Simulation summary

## CsRbTeI6 (F-43m, #216)
PET-OMat-S (machine-learned potential) results
incompressibility: 7 GPa

## cubic double perovskite Sr2MgWO6
AM05 results
computed bandgap energy: 2.86 eV
observed: Sr2MgWO6 (I4/m): optical gap 3.6 eV (onset of absorption, approximate)

## LiHfZr2 (Pmm2, #25), -0.75% uniaxial strain along [001]
DFT-PBEsol results
density of states within about 0.2 eV of the Fermi energy: 1.238 states/eV per atom
mean Fermi velocity ⟨vF⟩: 2.413 10⁵ m/s
ΔE vs. the undeformed cell: 0.250 meV/atom
uniaxial stress (+ tensile, − compressive): -0.410 GPa

## ZrMoO6 (Pmm2), -2% biaxial strain in the (100) plane
RPBE results
density of states within about 0.2 eV of the Fermi energy: 0.960 states/eV per atom

## CoNiZn2O4 (C2/m, #12)
PBE+U results
maximum local spin moment: 2.700 μB

## Pt2InBi (Pmn21)
DFT-PBEsol results
calculated density: 14.87 g/cc
average distance from each atom to its closest neighbor: 2.757 Å
lattice parameter a: 4.224 Å
cell length b: 6.707 Å
unit cell dimension c: 5.626 Å
⟨dNN⟩ (Bi site, 6-fold coordination): 2.931 Å

## SiO2 (I41/amd, #141), +4.5% biaxial strain in the (100) plane
SevenNet-0 (machine-learned potential) results
ΔE vs. the undeformed cell: 37.85 meV/atom
average in-plane normal stress (+ tensile, − compressive): 14.62 GPa

## KSb2NbO6 (P4mm, #99)
DFT-PBE results
remark: doubtful: it includes the strain energy of another functional's geometry
formation energy: -1.60 eV/atom

## TiSi3O8 (R-3m, #166), -2.25% biaxial strain in the (11-20) plane, other dimensions held
DFT (LDA) results
computed direct band gap: 4.148 eV

## Fe5Si3 (P63/mcm, #193), +2% biaxial strain in the (0001) plane
DFT-PBE results
density of states within about 0.4 eV of the Fermi energy: 0.864 states/eV per atom
spin polarization around the Fermi energy: -53.56 %
maximum local spin moment: 1.948 μB
ΔE vs. the undeformed cell: 11.08 meV/atom
average in-plane normal stress (+ tensile, − compressive): 7.617 GPa
observed: unstrained Fe5Si3 (Mn5Si3 type, P63/mcm): ordered moment 1.05 μB (for Fe, one of two inequivalent Fe sites)

## antifluorite Mg2Ge (Fm-3m)
vdW-DF2 results
formation energy: -0.30 eV/atom
observed: formation enthalpy -115 kJ/mol

## Ge3As4 (P63/m, #176)
DFT-PBEsol results
formation energy: 0.22 eV/atom

## CsCu2Cl3 (Cmcm, #63)
PBE0 results
computed bandgap energy: 4.42 eV
observed: CsCu2Cl3 (Cmcm): optical gap 4.33 eV (film, 90 K, optical absorption)

## PtCu (P-6m2, #187)
SCAN results
formation energy: -0.21 eV/atom

## HfSSe (P3m1, #156)
PET-OMAD-S+D3(BJ) (machine-learned potential) results
lowest optical-branch frequency at the BZ center (negative for an imaginary mode): 113.0 cm-1

## Ba2MnMoO6 (Fm-3m, #225), +4.5% biaxial strain in the (001) plane
rSCAN results
net magnetic moment μ: 0.44 Bohr magnetons per atom

## PbAl2ZrO6 (P4/mmm, #123)
DFT-HSE06 results
computed direct band gap: 3.973 eV

## NbTi3O8 (Immm, #71), -1.5% biaxial strain in the (001) plane
DFT-PBEsol results
lattice parameter a: 5.840 Å
cell length b: 6.460 Å
unit cell dimension c: 6.650 Å
calculated density: 4.825 g/cc
average distance from each atom to its closest neighbor: 1.947 Å
min. Ti–1NN distance: 1.922 Å

## ScAlO3 (R32, #155)
SevenNet-l3i5 (machine-learned potential) results
volume per atom: 10.3 Å³/atom
observed: ScAlO3 (Pnma): volume 9.30 Å³/atom (293 K, diffraction)

## Sr2HfSnO6 (I4/m, #87), -1.5% biaxial strain in the (001) plane
PET-OMat-S (machine-learned potential) results
volume per atom: 13.5 Å³/atom

## La3TiAl2O9 (P4/mmm), +1% uniaxial strain along [110]
DFT-PBE results
average transverse strain: -0.270 %

## ZnSnAl4O8 (C2/m, #12), -0.75% biaxial strain in the (001) plane
DFT-PBEsol results
longest Sn–neighbour distance in the first coordination sphere: 2.285 Å
ε⊥ (normal to the (001) plane): 0.707 %

## Nb2CSi (R-3m, #166)
revPBE results
volume per atom: 14.6 Å³/atom

## 1T-SnSe2, +2% uniaxial strain along [1-100]
PBE+D3(BJ) results
ΔE vs. the undeformed cell: 2.722 meV/atom
uniaxial stress (+ tensile, − compressive): 1.685 GPa

## FePdCo2 (I4/mmm, #139)
r²SCAN+rVV10 results
density of states within about 0.2 eV of the Fermi energy: 0.727 states/eV per atom
mean Fermi velocity ⟨vF⟩: 3.959 10⁵ m/s
spin polarization around the Fermi energy: -63.82 %
maximum local spin moment: 3.041 μB

## TaNbO5 (P21/m, #11), +3% biaxial strain in the (001) plane
HSE06@PBE results
computed direct band gap: 3.582 eV

## HfNiGe2Si2 (C2, #5)
DFT-r2SCAN results
volume per atom: 15.5 Å³/atom

## Ba2TiSnO6 (Pmm2, #25)
DFT-r2SCAN results
computed direct band gap: 3.152 eV

## HfSnTi2O8 (P2, #3)
DFT-PBE results
remark: doubtful
conduction-band effective mass: 1.41 m₀

## TaSi4C5 (P3m1, #156), +0.75% biaxial strain in the (0001) plane
GFN1-xTB (tight binding) results
volume per atom: 11.9 Å³/atom

## Nb5MoN6 (P-6m2, #187), -1.6% biaxial strain in the (0001) plane
MACE-MPA-0 (machine-learned potential) results
ΔE vs. the undeformed cell: 13.82 meV/atom
average in-plane normal stress (+ tensile, − compressive): -13.27 GPa

## In2Ga2Al3P7 (I-4m2, #119)
DFT-r2SCAN results
hole conductivity effective mass (directional harmonic mean): 0.287 m₀